Computed values

DFT-HSE06 predicts that the niobium molybdenum carbide Nb$_{3}$MoC$_{4}$ [I4/mmm, No. 139] has a C33 of 727.6 GPa, a C44 of 184.0 GPa, a polycrystalline Poisson's ratio ν (Hill average) of 0.237, a speed of sound (longitudinal, polycrystalline) of 8.805 km/s, a speed of sound (shear waves, polycrystal) of 5.170 km/s and a θ$_{D}$ from elastic constants of 771.9 K.

PET-OMat-S (machine-learned potential) predicts that the ruthenium palladium phosphide RuPdP [F$\bar{4}$3m, No. 216] (remark: without LO-TO splitting) has a highest Γ-point phonon frequency of 312 cm-1.

DFT-r2SCAN gives Pb2HgS2Cl2 [C2/m] a calculated bandgap energy of 2.45 eV.

DFT-PBEsol gives the barium bismuth oxide Ba$_{2}$Bi$_{2}$O$_{5}$ [P2$_{1}$/c, No. 14] (uniaxial strain ∥ [010]: -0.75%) a calculated E$_{g}$^dir of 1.986 eV.

DFT-r2SCAN predicts that La$_{2}$Cu$_{6}$In intermetallic [P$\bar{3}$m1, No. 164] has a mass per unit volume of 7.774 g/cm^3, an average nearest-neighbour interatomic distance of 2.658 Å, a unit-cell parameter a of 5.738 Å, a unit-cell parameter c of 5.797 Å and a mean distance d$_{avg}$ of the 6 nearest atoms from the In site of 2.773 Å.

PBEsol+DMFT gives the strontium magnesium iron oxide Sr$_{3}$MgFe$_{2}$O$_{9}$ [P$\bar{3}$m1, No. 164] (ε$_{biax}$ = -4.5% in the (0001) plane) a maximum long-time d-shell magnetic moment in the paramagnetic phase of 2.806 μ_B and a maximum short-time (τ = 0) d-shell moment of 3.078 μ_B.

DFT-PBEsol gives the niobium cobalt germanide Nb$_{3}$Co$_{4}$Ge$_{4}$ [Immm, No. 71] an electronic density of states near the Fermi level (within about 0.4 eV) of 0.700 states/eV per atom.

vdW-DF-C09 predicts that Fe$_{2}$PtPd$_{3}$Ni$_{2}$ intermetallic [Pmmm, No. 47] has a magnetic moment of 1.13 Bohr magnetons per atom.

OFR2 gives the barium calcium ruthenium selenide Ba$_{3}$CaRu$_{2}$Se$_{9}$ [P$\bar{3}$m1, No. 164] a calculated bandgap energy of 0.00 eV.

r²SCAN+SOC predicts that YCo2Mg3 [P6/mmm] has an electronic density of states near the Fermi level (within about 0.2 eV) of 0.688 states/eV per atom, a largest local spin magnetic moment μ$_{spin}$ of 1.714 μ_B and a maximum absolute m$_{orb}$ over all atomic sites of 0.192 μ_B.

rVV10 predicts that thiourea (CH4N2S) [Pnma] (-1.2% uniaxial strain along [001]) has a m$_{e}$* of 1.55 mₑ.

DFT-PBEsol gives the uranium cobalt sulfide U$_{2}$CoS$_{5}$ [C2/c, No. 15] (ε$_{biax}$ = +4.5% in the (001) plane) an electronic density of states near the Fermi level (within about 0.4 eV) of 1.434 states/eV per atom, a spin polarization ratio near the Fermi energy of 72.39 %, a largest local spin magnetic moment μ$_{spin}$ of 1.604 μ_B, an E$_{strain}$ of 20.13 meV per atom and an average in-plane stress (tensile positive) of 3.830 GPa.

HSE06+D3(BJ) gives N [Pa-3] a median photon energy hν for optical transitions of 14.05 eV.

DFT-HSE06 predicts that Ti2P2O9 [P21/c] has a volume per atom of 15.5 Å^3/atom. When Ti2P2O9 (P-1) is measured, the volume is 14.88 Å³/atom (diffraction).

DFT-r2SCAN predicts that Al$_{3}$In$_{3}$As$_{4}$P$_{2}$ [Cm, No. 8] (at 1.5 GPa) has a volume per atom of 24.1 Å^3/atom.

LAK predicts that the strontium manganese rhenium oxide Sr$_{2}$MnReO$_{6}$ [Fm$\bar{3}$m, No. 225] (at 8 GPa) (remark: doubtful) has an electronic density of states near the Fermi level (within about 0.2 eV) of 0.357 states/eV per atom, a spin polarization ratio near the Fermi energy of -18.72 % and a largest local spin magnetic moment μ$_{spin}$ of 3.228 μ_B.

DFT-r2SCAN predicts that TiVO4 [I-4m2] has a formation enthalpy of -2.96 eV atom⁻¹.

GW (G0W0@PBEsol) gives aluminum diboride [P6/mmm, No. 191] (+2% strain along [1$\bar{1}$00], no Poisson relaxation) a calculated bandgap energy of 0.00 eV.

v2-sregTM predicts that the vanadium titanium rhenium sulfide V$_{2}$TiReS$_{8}$ [Pmm2, No. 25] has an electronic density of states near the Fermi level (within about 0.4 eV) of 0.244 states/eV per atom, a spin polarization ratio near the Fermi energy of 37.03 % and a largest local spin magnetic moment μ$_{spin}$ of 0.836 μ_B.

r²SCAN+SOC gives CoAu$_{2}$In$_{2}$ intermetallic [P3m1, No. 156] a magnetic moment of 0.30 Bohr magnetons per atom.

r²SCAN+D3(BJ) gives HfNAt [Pmmn] a volume per atom of 24.7 Å^3/atom.

LAK gives the zinc cadmium selenide Zn$_{2}$CdSe$_{3}$ [Cmc2$_{1}$, No. 36] (remark: doubtful: it includes the strain energy of another functional's geometry) a formation enthalpy of -0.87 eV atom⁻¹.

DFT-HSE06 gives the thallium iron selenide TlFeSe$_{2}$ [C2/m, No. 12] (-3% strain along [010], no Poisson relaxation) (remark: not the ground state; doubtful: it relaxed to a cell whose proportions differ from the given one's by over 8%) an electronic density of states near the Fermi level (within about 0.2 eV) of 0.182 states/eV per atom, an E$_{strain}$ of 6.085 meV per atom and an applied uniaxial stress (σ > 0 for tension) of -2.551 GPa.

HISS gives Zn$_{8}$AlGa intermetallic [C2/m, No. 12] (ε$_{biax}$ = -1.5% in the (001) plane) an electronic density of states near the Fermi level (within about 0.2 eV) of 0.239 states/eV per atom and an average in-plane stress (tensile positive) of -0.743 GPa.

LAK gives LiNbPt2 [P4/mmm] (+2% biaxial strain in the (001) plane) an electronic density of states near the Fermi level (within about 0.2 eV) of 0.616 states/eV per atom, a mean Fermi speed of 5.247 10⁵ m/s, an E$_{strain}$ of 6.512 meV per atom and an average in-plane stress (tensile positive) of 3.074 GPa.

DFT-r2SCAN gives the titanium bismuth oxide TiBiO$_{3}$ [R$\bar{3}$c, No. 167] a formation enthalpy of -2.21 eV atom⁻¹.

MS2 predicts that the manganese zirconium oxide MnZrO$_{3}$ [R3c, No. 161] (+1.5% biaxial strain in (0001), no Poisson relaxation) has a magnetic moment of 0.00 Bohr magnetons per atom.

TPSS predicts that PtCu$_{6}$In intermetallic [P$\bar{6}$m2, No. 187] has an electronic density of states near the Fermi level (within about 0.2 eV) of 0.341 states/eV per atom.

r²SCAN+D3(BJ)-ATM predicts that MgLa$_{4}$Ag$_{2}$Zn intermetallic [R$\bar{3}$m, No. 166] (+1% strain along [0001], no Poisson relaxation) has an electronic density of states near the Fermi level (within about 0.2 eV) of 1.032 states/eV per atom, an E$_{strain}$ of 0.726 meV per atom and an applied uniaxial stress (σ > 0 for tension) of 0.798 GPa.

BLYP predicts that IrPtNi$_{3}$Al$_{5}$ intermetallic [P4mm, No. 99] (ε$_{biax}$ = -1.2% in the (001) plane) has an electronic density of states near the Fermi level (within about 0.2 eV) of 0.331 states/eV per atom.

LDA+SOC gives the sodium niobium sulfide NaNbS$_{2}$ [P$\bar{6}$m2, No. 187] (-3% biaxial strain in (0001), no Poisson relaxation) a m$_{e}$* of 0.45 mₑ.

rVV10 predicts that C9H8BrNO [P-1] has a volume per atom of 10.0 Å^3/atom. Experimentally, it has a volume of 10.67 Å³/atom (298 K, diffraction).